* AuMnSn(111) surface (F4̄3m): RPBE adsorption energy of N by RPBE 1.20 eV
* CdS₅Zn₄ (P3m1): HSE06 calculated band gap 2.57 eV; vs experiment: CdS5Zn4 (alloy, F-43m): band gap = 3.25 eV (film, 190 nm, optical absorption)
* CuBe2GaTe4 (I-4): HSE06 formation energy -0.45 eV/atom
* Cd3In2S6 (P3m1): r2SCAN+rVV10 volume 24.4 Å³/atom